We ran DFT (PBEsol) on monoclinic As4Cl2CrH12I [C2/m] and found that its mean As-site bond distance (CN = 3) is 1.532 angstrom. We ran PBE+D3(BJ) on HfSnS3Se [Cm] (+2% biaxial strain in the (001) plane) and found that its cell parameter a is 13.48 angstrom, its b-axis lattice constant is 3.738 angstrom, its cell length c is 6.410 angstrom, its theoretical density is 5.505 g/cc, its ⟨d_NN⟩ is 2.578 angstrom and its minimum first-shell coordination distance d_min of S is 2.539 angstrom. When zincblende magnesium sulfide is calculated with PET-OMat-S (machine-learned potential), the mean atomic volume is 23.1 Å³/atom. In experiments on MgS (Fm-3m), the volume is 17.61 Å³/atom (diffraction). We ran PBE+D3(BJ) on LuAuSn [F-43m] and found that its computed VBM–CBM gap is 0.00 eV. When tetragonal O2PbTeTi [P4/mmm] is calculated with MACE-MPA-0 (machine-learned potential), the Voigt–Reuss–Hill shear modulus is 30.77 GPa, the Young's modulus (Voigt–Reuss–Hill average) is 80.38 GPa, the elastic constant C11 is 177.6 GPa, the elastic constant C12 is 118.0 GPa, the elastic constant C13 is 6.33 GPa and the elastic constant C33 is 91.99 GPa. When a freestanding sheet of AsGaP2 (uniaxial strain ε_xx = -0.75%, x ∥ shortest lattice vector) is calculated with DFT (PBE) (remark: doubtful), the EA is 5.12 eV. We ran DFT (PBEsol) on hexagonal ordered Hg0.5Zn0.5S [P-6m2] and found that its heat of formation is -0.28 eV atom⁻¹. When SiGe [P-3m1] (+4.5% biaxial strain in the (0001) plane, other dimensions held) is calculated with Tersoff (force field), the min. optical phonon freq. at Γ (imag. as negative) is 57.21 cm⁻¹. We ran MEAM (force field) on B2 cobalt aluminide (uniaxially strained by +0.75% along [001]) and found that its min. optical phonon freq. at Γ (imag. as negative) is 296.2 cm⁻¹. We ran DFT (PBEsol) on NiV2O6 [P-1] and found that its cell parameter a is 4.743 angstrom, its b-axis lattice constant is 7.057 angstrom, its cell length c is 8.686 angstrom, its theoretical density is 4.514 g/cc, its ⟨d_NN⟩ is 1.727 angstrom and its minimum first-shell coordination distance d_min of V is 1.626 angstrom. In experiments on it, a = 4.791, b = 7.13, c = 8.825 Å (powder X-ray diffraction, on the paper's own axes). When hexagonal As2Hf3S3 [P-62m] (constrained to the Hf3P2S3 lattice) is calculated with DFT (PBEsol), the computed VBM–CBM gap is 0.00 eV. We ran DFT (PBEsol) on LuIn3 [Pm-3m] and found that its Poisson's ratio from the Hill-averaged bulk and shear moduli is 0.302, its polycrystalline longitudinal sound velocity is 3.305 km/s, its polycrystalline transverse sound velocity is 1.761 km/s and its Θ_D (elastic) is 205.7 K. Experimentally, LuIn3 (Pm-3m) has a Debye temperature of 151 K (single crystal, Grüneisen-Bloch fit to resistivity). When TaN [P63/mmc] (-4.5% biaxial strain in the (0001) plane) is calculated with optB88-vdW, the electronic DOS in a window of about ±0.2 eV centered on the Fermi energy is 0.185 states/eV per atom, the ⟨v_F⟩ is 6.076 10⁵ m/s, the ΔE vs. the undeformed cell is 114.1 meV per atom and the average in-plane stress (tensile positive) is -41.51 GPa. We ran DFT (PBE) on a freestanding sheet of GeS6TaV and found that its ionisation energy is 5.74 eV. When rhombohedral Fe6Ge3LiSn [R3m] is calculated with DFT (PBEsol), the heat of formation is -0.13 eV atom⁻¹. When Sr2HfTiO6 [Amm2] is calculated with SevenNet-l3i5 (machine-learned potential), the min. optical phonon freq. at Γ (imag. as negative) is 70.08 cm⁻¹. We ran r2SCAN meta-GGA on orthorhombic BiSb3Se2Te4 [Imm2] (pressure: 1 GPa) and found that its mean atomic volume is 29.9 Å³/atom. When a sheet of WReS2Se2 is calculated with DFT-LDA, the electronic DOS in a window of about ±0.2 eV centered on the Fermi energy is 0.434 states/eV per atom. We ran DFT-LDA on Sn4Ge9Si3 [P3m1] and found that its computed VBM–CBM gap is 0.00 eV. We ran r2SCAN meta-GGA on monoclinic GeSiW [Cm] (uniaxially strained by -1.6% along [001]) and found that its electronic DOS in a window of about ±0.4 eV centered on the Fermi energy is 0.148 states/eV per atom. When rhombohedral As2BIn3P2 [R3m] is calculated with PET-OMAD-S (machine-learned potential), the bulk modulus K is 68 GPa. When orthorhombic ordered Mg0.5Zn0.5Se0.25Te0.75 [Pmm2] (under +5.4% shear between [001] and [010]) is calculated with PBE0@PBE, the computed min. direct gap is 2.724 eV. We ran MACE-MPA-0 (machine-learned potential) on monoclinic AlGa2O6Sc [Cm] and found that its Voigt–Reuss–Hill shear modulus is 72.49 GPa, its Young's modulus (Voigt–Reuss–Hill average) is 187.8 GPa, its Poisson's ratio from the Hill-averaged bulk and shear moduli is 0.295, its polycrystalline longitudinal sound velocity is 7.370 km/s, its polycrystalline transverse sound velocity is 3.974 km/s and its Θ_D (elastic) is 591.7 K. We ran revPBE on 3C-barium ruthenate (+2% uniaxial deformation along [111], cell otherwise fixed) (remark: doubtful) and found that its magnetic moment is 0.38 Bohr magnetons per atom. In the lab, unstrained BaRuO3 (3C cubic perovskite, Pm-3m) shows a saturation moment per atom of 0.16 μB.